Simulation summary

| Compound | Symmetry | Case | expt. | Method | Result |
|---|---|---|---|---|---|
| KGe₂N₃ | Cmc2₁ | - | - | r²SCAN | atomic volume 13.1 Å³ per atom |
| AlSb₂Se₂Cl₄ | P-1 | - | - | HSE06 | calculated energy band gap 1.73 eV |
| MnP-type rhodium monogermanide | - | (011) facet | - | r²SCAN | E_vac − EF 4.57 eV |
| ZrTa3C4 | R-3m | double counting: fixed, bands: r2scan, kelvin: 600 | - | r2SCAN+DMFT at 600 K with a fixed double counting, paramagnetic | DMFT spectral gap in the paramagnetic state 0.0 eV; m*/m_DFT from DMFT 1.03; Sommerfeld constant per formula unit calculated within DMFT 5.1 mJ/(mol K²); largest screened local moment along one axis from paramagnetic DMFT 0.07 Bohr magnetons; largest unscreened (instantaneous) local moment along one axis within DMFT 1.60 Bohr magnetons |
| Bi₂PdCs₂ | Cmcm | - | - | r²SCAN | magnetization M 0.00 μB per atom |
| NiSn | P63/mmc | - | NiSn (phase not stated): formation enthalpy -62.7 kJ/mol (298 K) | r²SCAN | formation energy from the elements -0.21 eV per atom |
| Sn₂Zn₂SbP₃ | C2 | - | - | HSE06 | calculated smallest direct band-gap energy Eg,dir 1.05 eV; ρ_calc 4.89 g/cc; formation energy ΔEcp relative to the most competing phases 34 meV/atom |
| ThLaN₂ | R-3m | - | - | derived from the RPA on the volume (on r2SCAN's orbitals) | RPA partial density of Th 5.42 g/cc |
| Ga₅Ba₆N | R-3c | - | - | r²SCAN | formation energy from the elements -0.57 eV per atom |
| Heusler AlTaCo₂ | - | - | ordered moment 0.75 μB (for Co), saturation moment per atom 0.375 μB | r²SCAN | max. atomic moment 1.18 Bohr magnetons; μ0M 0.45 T; abs((N_↑ − N_↓)/(N_↑ + N_↓)) at EF 100 %; FM stabilisation energy against the most favourable competing order 131 meV per magnetic atom |
| VY₃O₆ | Ia-3 | double counting: following, bands: r2scan, kelvin: 600 | - | r2SCAN+DMFT at 600 K | fraction of states at the poorer edge of the gap from a single magnetic species in dynamical mean-field theory 85 % |
| Zr4SiC3 | P63/mmc | - | - | r²SCAN | formation energy from the elements -0.94 eV per atom |